First-principles data

When Mo_Ta in ordered Ta0.5Nb0.5P in Pmm2 (1 in 8) is calculated with DFT-PBEsol, the lattice parameter along the a axis is 3.284 Å, the length of lattice vector b is 3.308 Å, the lattice parameter c is 5.684 Å, the average bond length at the dopant site (6 nearest neighbors) is 2.490 Å and the ΔV_atom/V_atom is -0.557 %.

When O_P in B3P2N in Cmc21 (1 in 16) is calculated with HSE06@PBE, the calculated largest E_g near the Fermi energy is 1.336 eV, the calculated HOMO-LUMO energy gap ΔE_HL is 0.869 eV, the cell spin magnetic moment is 0.997 Bohr magnetons and the maximum atom-resolved spin moment is 0.107 Bohr magnetons.

In the lab, NbSb2 (C2/m) shows a = 10.233, b = 3.63, c = 8.329 Å (powder X-ray diffraction, on the paper's own axes) and a density of 8.22 g/cm³ (monoclinic). We ran DFT-PBEsol on NbSb2 (niobium diantimonide) in C2/m and found that its lattice parameter along the a axis is 10.23 Å, its length of lattice vector b is 3.613 Å, its lattice parameter c is 8.307 Å, its mass density is 8.405 g/cm3, its mean nearest-neighbor separation is 2.840 Å and its lattice angle β of the conventional cell is 120.0 degrees.

When HfTi2N3 in P-3m1 is calculated with DFT-PBE, the lattice parameter along the a axis is 3.092 Å, the lattice parameter c is 7.492 Å, the mass density is 8.464 g/cm3, the mean nearest-neighbor separation is 2.166 Å and the shortest interatomic distance is 2.138 Å.

When the (10-10) facet of NbSiC2 in P63mc (11.0 Å film) is calculated with DFT (r2SCAN), the mean density of states in a window of roughly ±0.2 eV centred on E_F is 0.263 states/eV per atom.

We ran r²SCAN+rVV10 on the (010) surface of Mg2HgZnO4 in Amm2 (12.0 Å film) and found that its surface energy is 0.92 J/m^2.

When WMo in C2/m is calculated with PET-MAD-S 1.6 (machine-learned potential), the E_form is 0.00 eV per atom.

We ran DFT-PBEsol on neutral v_Ge (site 3 of 7) in ordered Ge0.875Si0.125 in P3m1 (32-atom cell) (remark: doubtful) and found that its cell spin magnetic moment is 0.318 Bohr magnetons and its maximum atom-resolved spin moment is 0.019 Bohr magnetons.

We ran PBE+D3(BJ) on ScInNb2S4Se4 in Cm and found that its mass density is 4.959 g/cm3, its mean nearest-neighbor separation is 2.506 Å, its lattice parameter along the a axis is 11.66 Å, its length of lattice vector b is 7.035 Å, its lattice parameter c is 8.691 Å and its lattice angle β of the conventional cell is 132.1 degrees.

When neutral v_Cu in CuIn2O4 in Fd-3m (28-atom cell) is calculated with DFT (LDA) (remark: doubtful: the run may have ended in a false, metastable or unconverged electronic or spin state), the mean density of states in a window of roughly ±0.4 eV centred on E_F is 0.760 states/eV per atom, the cell spin magnetic moment is 0.001 Bohr magnetons and the maximum atom-resolved spin moment is 0.001 Bohr magnetons.

We ran DFT (LDA) on the (100) surface of In2AlAs2Sb in Imm2 (8.7 Å film) and found that its electron affinity (EA) is 4.10 eV.

As measured, TiZrO4 (Pbcn) has a formation enthalpy of -2024.1 kJ/mol (298 K). We ran DFT (r2SCAN) on TiZrO4 in P21 (remark: doubtful: it includes the strain energy of another functional's geometry) and found that its E_form is -3.52 eV per atom.

When HfZrSiGe in Pmn21 is calculated with DFT (LDA), the mean density of states in a window of roughly ±0.4 eV centred on E_F is 0.286 states/eV per atom.

We ran PW91 on a (111) film of SrBi3 (about 12 Å thick) (remark: doubtful) and found that its mean density of states in a window of roughly ±0.2 eV centred on E_F is 0.673 states/eV per atom.

When neutral v_N (site 6 of 16) in ordered Si2.25Ge0.75N4 in P1 (28-atom cell) is calculated with DFT-PBE (remark: doubtful), the cell spin magnetic moment is 0.500 Bohr magnetons and the maximum atom-resolved spin moment is 0.082 Bohr magnetons.

We ran DFT (LDA) on ordered Si0.5Sn0.5 in Imm2 and found that its lattice parameter along the a axis is 4.172 Å, its length of lattice vector b is 4.221 Å and its lattice parameter c is 17.89 Å.

When Sn_In in InSb (indium antimonide) in I-4m2 (under +1% of biaxial strain in the (001) plane, 12.5% Sn) is calculated with DFT-PBEsol, the lattice parameter along the a axis is 4.658 Å, the lattice parameter c is 6.527 Å, the average bond length at the dopant site (4 nearest neighbors) is 2.890 Å and the ΔV_atom/V_atom is 1.221 %.

When Cs2NbSbO6 in Fm-3m is calculated with DFT (LDA), the V/N is 13.3 Å³ per atom.

When the (010) facet of ordered GaAs0.8Sb0.2 in Cm (4.1 Å film) is calculated with DFT-PBE, the ionization potential (IP) is 5.15 eV.

We ran rSCAN on a two-dimensional (2D) nanosheet of ZrSn2S6 and found that its hole conductivity effective mass (directional harmonic mean) is 0.411 m_e.

When RuCuAl4 in I422 is calculated with DFT-PBE, the mean density of states in a window of roughly ±0.2 eV centred on E_F is 0.493 states/eV per atom.

When the (0001) facet of alpha-quartz beryllium fluoride in P3121 (8.8 Å film) is calculated with DFT (LDA) (remark: doubtful: it includes the strain energy of another functional's geometry), the surface energy is 1.35 J/m^2.

When the (110) facet of ordered Ta0.5Nb0.5C in P4/mmm (4.4 Å film) is calculated with DFT (r2SCAN), the work function is 3.25 eV.

We ran PET-OMat-S (machine-learned potential) on the (11-20) surface of LiGaTe2 in R3m (8.7 Å film) and found that its surface energy is 0.15 J/m^2.